First-principles data

At the r2SCAN+SOC level, conduction electrons in CdAsP (I2_12_12_1) (remark: The undoped crystal's own electrons and holes change the coefficient by 10 μV/K or more up to 10¹⁸ per cm³ at 900 K, and the second set's often at heavier doping and lower temperature too. Those values hang on the gap, and on giving electrons and holes the same relaxation time. r2SCAN usually makes a gap too narrow. HSE06 gives these bands a gap of 1.16 eV) shows a Seebeck coefficient S at T = 300 K and doping concentration 1e+18 cm⁻³ of -376 μV/K, a Seebeck coefficient S at T = 300 K and doping concentration 1e+19 cm⁻³ of -190 μV/K and a Seebeck coefficient S at T = 300 K and doping concentration 1e+20 cm⁻³ of -71 μV/K.
At the DFT-r2SCAN level, La3ONSe2 (C2/m) shows a single-axis rms displacement u_rms (La, 0 K) of 0.034 Å, a single-axis rms displacement u_rms (O, 0 K) of 0.060 Å, a single-axis rms displacement u_rms (N, 0 K) of 0.058 Å and a single-axis rms displacement u_rms (Se, 0 K) of 0.046 Å.
At the r2SCAN+U level, Ni(VO)2(PO4)2 (P21/c) (at 300 K) shows a median phonon mean free path for heat conduction of 37 nm, a median heat-carrier speed of 3.6 km/s and a median phonon lifetime (heat-carrying modes) of 8.6 ps.
According to r2SCAN+SOC, valence-band holes in BaGa2Te4 (Cccm) (remark: The undoped crystal's own electrons and holes change the coefficient by 10 μV/K or more up to 10¹⁸ per cm³ at 600 K and up to 10¹⁹ at 900 K, and the second set's often at heavier doping and lower temperature too. Those values, of which some even have their sign reversed, hang on the gap, and on giving electrons and holes the same relaxation time. r2SCAN usually makes a gap too narrow. HSE06 gives these bands a gap of 0.95 eV) has a Seebeck coefficient S at T = 600 K and doping concentration 1e+18 cm⁻³ of 589 μV/K, a Seebeck coefficient S at T = 600 K and doping concentration 1e+19 cm⁻³ of 430 μV/K, a Seebeck coefficient S at T = 600 K and doping concentration 1e+20 cm⁻³ of 237 μV/K and a Seebeck coefficient S at T = 600 K and doping concentration 1e+21 cm⁻³ of 80 μV/K.
According to r2SCAN+SOC, valence-band holes in Rb3ZnH5 (I4/mcm) has a Seebeck coefficient S at T = 600 K and doping concentration 1e+18 cm⁻³ of 607 μV/K, a Seebeck coefficient S at T = 600 K and doping concentration 1e+19 cm⁻³ of 410 μV/K, a Seebeck coefficient S at T = 600 K and doping concentration 1e+20 cm⁻³ of 220 μV/K and a Seebeck coefficient S at T = 600 K and doping concentration 1e+21 cm⁻³ of 74 μV/K.
In experiments on Li4TeO5 (P-1), the volume is 9.12 Å³/atom (diffraction). At the DFT-r2SCAN level, Li4TeO5 (P-1) shows a mean atomic volume of 9.1 A^3/atom.
At the r2SCAN+U level, MgFe(CO3)2 (P-1) shows an rms displacement of Mg along the a axis at 298 K of 0.077 Å, an rms displacement of Mg along the b axis at 298 K of 0.076 Å, an rms displacement of Mg along c at 298 K of 0.080 Å, an rms displacement of Fe along the a axis at 298 K of 0.074 Å, an rms displacement of Fe along the b axis at 298 K of 0.074 Å and an rms displacement of Fe along c at 298 K of 0.079 Å.
According to r2SCAN+U, ferrobustamite (Ca5FeSi6O18) (T/K = 300) has a phonon frequency below which 50% of the heat is carried of 65 cm⁻¹ and a phonon frequency below which 90% of the heat is carried of 279 cm⁻¹.